DFT results

zincblende ZnS by PBEsol+D3 => shear modulus (Hill average) 38.98 GPa, Young's modulus (Hill average) 103.4 GPa, elastic constant C11 131.4 GPa, elastic constant C12 83.45 GPa, elastic constant C44 53.94 GPa, Poisson's ratio (Hill average) 0.327; vs observed: shear modulus 31.5 GPa (295 K, Voigt-Reuss-Hill average of measured elastic constants), Young's modulus 74.5 GPa (zinc blende), C11 102.9 GPa (sphalerite, single crystal), C12 65.3 GPa (cubic, 293 K), C44 45.58 GPa (zincblende), Poisson's ratio 0.29 (sphalerite, CVD material)
CdHgZn2Se4 (No. 6) by DFT (PBEsol) => shear modulus (Hill average) 19.94 GPa, Young's modulus (Hill average) 53.53 GPa, highest zone-centre vibration of the computed cell 210.2 cm⁻¹
SnGe4STe4 (No. 8) by PET-OMat-S (machine-learned potential) => shear modulus (Hill average) 16.69 GPa, Young's modulus (Hill average) 42.25 GPa
CoCu (No. 164) by SevenNet-l3i5 (machine-learned potential) => shear modulus (Hill average) 54.36 GPa, Young's modulus (Hill average) 149.6 GPa, elastic constant C11 274.0 GPa, elastic constant C12 183.2 GPa, elastic constant C13 139.1 GPa, elastic constant C33 334.2 GPa
Hf2Zr3CN4 (No. 166) by MACE-MPA-0 (machine-learned potential) => shear modulus (Hill average) 150.1 GPa, Young's modulus (Hill average) 377.7 GPa, elastic constant C11 452.3 GPa, elastic constant C12 154.5 GPa, elastic constant C13 174.2 GPa, elastic constant C33 432.8 GPa
ScAlNb2O8 (C222) by MACE-MPA-0 (machine-learned potential) => shear modulus (Hill average) 46.06 GPa, Young's modulus (Hill average) 125.2 GPa, highest zone-centre vibration of the computed cell 854.5 cm⁻¹, energy of mixing from AlNbO4 and ScNbO4 in the I-4m2 structure 6.450 meV/atom, Poisson's ratio (Hill average) 0.359, longitudinal speed of sound in a polycrystal 7.095 km/s
InGaAlN3 (P3m1) by PET-OMAD-S (machine-learned potential) => shear modulus (Hill average) 78.27 GPa, Young's modulus (Hill average) 202.4 GPa, elastic constant C11 270.1 GPa, elastic constant C12 112.3 GPa, elastic constant C13 92.30 GPa, elastic constant C33 333.9 GPa
HfGeSi4N8 (No. 6) by MACE-MPA-0 (machine-learned potential) => shear modulus (Hill average) 72.11 GPa, Young's modulus (Hill average) 192.3 GPa, highest zone-centre vibration of the computed cell 956.1 cm⁻¹, Poisson's ratio (Hill average) 0.333, longitudinal speed of sound in a polycrystal 7.786 km/s, transverse speed of sound in a polycrystal 3.893 km/s
CoPtGeSi (No. 26) by PET-OMat-S (machine-learned potential) => shear modulus (Hill average) 65.92 GPa, Young's modulus (Hill average) 174.2 GPa, Poisson's ratio (Hill average) 0.321, longitudinal speed of sound in a polycrystal 4.918 km/s, transverse speed of sound in a polycrystal 2.525 km/s, elastic Debye temperature 347.4 K
NbSiC2 (P3m1) by SevenNet-l3i5 (machine-learned potential) => shear modulus (Hill average) 58.55 GPa, Young's modulus (Hill average) 159.4 GPa, elastic constant C11 291.3 GPa, elastic constant C12 122.9 GPa, elastic constant C13 154.3 GPa, elastic constant C33 286.8 GPa
In3Ga5Te2Se2S4 (P3m1) by PET-OMAD-S+D3(BJ) (machine-learned potential) => shear modulus (Hill average) 20.88 GPa, Young's modulus (Hill average) 53.08 GPa, elastic constant C11 81.82 GPa, elastic constant C12 28.98 GPa, elastic constant C13 18.70 GPa, elastic constant C33 58.61 GPa
In4AlP4As (No. 160) by PET-OMAD-S (machine-learned potential) => shear modulus (Hill average) 30.38 GPa, Young's modulus (Hill average) 78.76 GPa, elastic constant C11 110.9 GPa, elastic constant C12 44.00 GPa, elastic constant C13 37.09 GPa, elastic constant C33 122.2 GPa
Li2ZnGeO4 (No. 12) by MACE-MPA-0 (machine-learned potential) => shear modulus (Hill average) 45.83 GPa, Young's modulus (Hill average) 120.5 GPa
VW2Ge6 (No. 12) by MACE-MPA-0 (machine-learned potential) => shear modulus (Hill average) 121.6 GPa, Young's modulus (Hill average) 287.8 GPa, highest zone-centre vibration of the computed cell 239.0 cm⁻¹, Poisson's ratio (Hill average) 0.183, longitudinal speed of sound in a polycrystal 5.508 km/s, transverse speed of sound in a polycrystal 3.430 km/s
Ga10Sb7PAs2 (No. 6) by PET-MAD-S 1.6 (machine-learned potential) => shear modulus (Hill average) 33.02 GPa, Young's modulus (Hill average) 82.21 GPa, highest zone-centre vibration of the computed cell 327.6 cm⁻¹, energy of mixing from Ga5P4As and Ga5Sb4As in the R3m structure 19.64 meV/atom
WNb3O8 (Pmmm) by MACE-MPA-0 (machine-learned potential) => shear modulus (Hill average) 65.30 GPa, Young's modulus (Hill average) 176.8 GPa, highest zone-centre vibration of the computed cell 505.8 cm⁻¹
RuCoSi (No. 189) by PET-OMat-S (machine-learned potential) => shear modulus (Hill average) 42.96 GPa, Young's modulus (Hill average) 120.8 GPa, elastic constant C11 264.2 GPa, elastic constant C12 222.0 GPa, elastic constant C13 187.7 GPa, elastic constant C33 230.0 GPa
MnFeSe2 (No. 164) by PET-OMat-S (machine-learned potential) => shear modulus (Hill average) 44.59 GPa, Young's modulus (Hill average) 117.3 GPa, elastic constant C11 162.8 GPa, elastic constant C12 73.95 GPa, elastic constant C13 74.17 GPa, elastic constant C33 187.5 GPa
ordered Mg0.5Zn0.5Se (No. 160) by MACE-MPA-0 (machine-learned potential) => shear modulus (Hill average) 20.78 GPa, Young's modulus (Hill average) 54.88 GPa, elastic constant C11 84.88 GPa, elastic constant C12 37.37 GPa, elastic constant C13 30.27 GPa, elastic constant C33 92.27 GPa
ordered In0.4Ga0.6As (No. 5) by PET-OMat-S (machine-learned potential) => shear modulus (Hill average) 30.92 GPa, Young's modulus (Hill average) 77.93 GPa, Poisson's ratio (Hill average) 0.260, Vickers hardness (empirical estimate) 4.669 GPa, longitudinal speed of sound in a polycrystal 4.286 km/s, transverse speed of sound in a polycrystal 2.440 km/s
In3PSb2 (No. 44) by DFT (PBEsol) (remark: doubtful) => shear modulus (Hill average) 23.56 GPa, Young's modulus (Hill average) 60.91 GPa, Poisson's ratio (Hill average) 0.292, Vickers hardness (empirical estimate) 3.558 GPa, longitudinal speed of sound in a polycrystal 3.830 km/s, transverse speed of sound in a polycrystal 2.074 km/s
In2AlGaO6 (No. 146) by SevenNet-l3i5 (machine-learned potential) => shear modulus (Hill average) 76.79 GPa, Young's modulus (Hill average) 201.9 GPa, highest zone-centre vibration of the computed cell 637.8 cm⁻¹, energy of mixing from InAlO3 and InGaO3 in the R32 structure -0.915 meV/atom, Poisson's ratio (Hill average) 0.315, longitudinal speed of sound in a polycrystal 6.752 km/s
GaAl2As2Sb (No. 156) by PET-OMat-S+D3(BJ) (machine-learned potential) => shear modulus (Hill average) 34.34 GPa, Young's modulus (Hill average) 87.01 GPa, elastic constant C11 111.8 GPa, elastic constant C12 38.46 GPa, elastic constant C13 33.70 GPa, elastic constant C33 124.8 GPa
Hf3VO8 (No. 8) by PET-OMat-S+D3(BJ) (machine-learned potential) => shear modulus (Hill average) 51.07 GPa, Young's modulus (Hill average) 138.3 GPa, highest zone-centre vibration of the computed cell 857.6 cm⁻¹, Poisson's ratio (Hill average) 0.354, longitudinal speed of sound in a polycrystal 5.639 km/s, transverse speed of sound in a polycrystal 2.679 km/s